At the r2SCAN level, infinite-layer SrCuO2 [#123] (uniaxially strained by -0.75% along [001]) shows a mean atomic volume of 13.1 Å^3/atom. According to PET-OMat-S (machine-learned potential), Zn2LaAuTe4 [#10] has a mean atomic volume of 28.1 Å^3/atom. According to r²SCAN+D3(BJ)-ATM+SOC, rock-salt ScSb [Fm-3m] has a mean atomic volume of 25.0 Å^3/atom. Experiment gives ScSb (Fm-3m) a volume of 25.05 Å³/atom (diffraction). According to r²SCAN+D3(BJ)-ATM, C2H6N4Se2 [#14] (under 1.5 GPa) has a mean atomic volume of 10.6 Å^3/atom. At the PBEsol level, RhNiPt2Al4 [#44] shows a mean atomic volume of 13.4 Å^3/atom. At the r2SCAN level, TiCo2Ge [#221] shows a mean atomic volume of 12.5 Å^3/atom. At the SevenNet-l3i5 (machine-learned potential) level, CdSnGeO5 [#15] shows a mean atomic volume of 13.4 Å^3/atom. According to r²SCAN+D4, C4OS5 [#7] (under 4 GPa) has a mean atomic volume of 15.1 Å^3/atom. As measured, C4OS5 (Pc) at ambient pressure has a volume of 18.66 Å³/atom (294 K, diffraction). According to vdW-DF2, CrPt5 [P4/mmm] has a mean atomic volume of 16.5 Å^3/atom. At the PET-OMat-S (machine-learned potential) level, EuCu2Si2 [I4/mmm] (at 16 GPa) shows a mean atomic volume of 14.6 Å^3/atom. At the PET-OMat-S (machine-learned potential) level, BaFe2Se4 [#87] ((001) biaxial strain, ε = +1.5%) (remark: not the ground state) shows a mean atomic volume of 25.8 Å^3/atom. At the MACE-MPA-0+D3(BJ) (machine-learned potential) level, KLiTeBr4Cl2 [#5] shows a mean atomic volume of 31.4 Å^3/atom.